{"formula": "chalcopyrite magnesium silicon nitride", "sg": "No. 122", "xc": "MACE-MPA-0 (machine-learned potential)", "volume per atom [Å3/atom]": 11}
{"formula": "MgZnO2", "sg": "No. 12", "xc": "PBEsol", "remark": "doubtful: it relaxed to a cell whose proportions differ from the given one's by over 8%", "volume per atom [Å3/atom]": 10}
{"formula": "WMo2N3", "sg": "No. 164", "case": "ε_biax = +1.6% in the (0001) plane", "xc": "PBEsol", "volume per atom [Å3/atom]": 10}
{"formula": "Li2AuSn", "sg": "No. 216", "case": "P = 6 GPa", "xc": "PBEsol", "volume per atom [Å3/atom]": 16, "measured": "Li2AuSn (F-43m) at ambient pressure: volume = 16.68 Å³/atom (diffraction)"}
{"formula": "Pt3NiSi4", "sg": "No. 6", "case": "ε_biax = -0.5% in the (001) plane", "xc": "MACE-MPA-0 (machine-learned potential)", "volume per atom [Å3/atom]": 14}
{"formula": "Ca2NbWO6", "sg": "No. 83", "case": "P = 8 GPa", "xc": "PBE", "volume per atom [Å3/atom]": 12}
{"formula": "Mg2SnSiO6", "sg": "No. 146", "case": "+3.6% uniaxial deformation along [0001]", "xc": "MACE-MPA-0+D3(BJ) (machine-learned potential)", "volume per atom [Å3/atom]": 10}
{"formula": "Bi2Te2S", "sg": "No. 166", "xc": "r2SCAN+rVV10", "volume per atom [Å3/atom]": 32, "measured": "volume = 32.29 Å³/atom (diffraction)"}
{"formula": "Mg3BiPAs2", "sg": "No. 187", "case": "P = 1 GPa", "xc": "r²SCAN", "volume per atom [Å3/atom]": 29}
{"formula": "Ga2SbBr", "sg": "R-3m", "xc": "PBEsol", "volume per atom [Å3/atom]": 25}
{"formula": "WMoN2", "sg": "No. 164", "case": "+0.5% uniaxial deformation along [0001]", "xc": "PBEsol", "volume per atom [Å3/atom]": 10}
{"formula": "ZnI2O6", "sg": "No. 4", "xc": "r²SCAN", "volume per atom [Å3/atom]": 15}
{"formula": "ZrHf2SiO8", "sg": "P3m1", "case": "at 8 GPa", "xc": "PET-OMat-S (machine-learned potential)", "volume per atom [Å3/atom]": 25}
{"formula": "SnSi4Ge5", "sg": "R3m", "case": "-1.6% uniaxial strain along [0001]", "xc": "GFN1-xTB (tight binding)", "volume per atom [Å3/atom]": 24}
{"formula": "wurtzite zinc(II) selenide", "sg": "No. 186", "case": "ε_biax = +0.75% in the (0001) plane", "xc": "PBE", "volume per atom [Å3/atom]": 25, "measured": "unstrained ZnSe (P63mc): volume = 22.39 Å³/atom (diffraction)"}
{"formula": "Rb5Cl3Br2", "sg": "Immm", "xc": "MACE-MPA-0 (machine-learned potential)", "volume per atom [Å3/atom]": 39}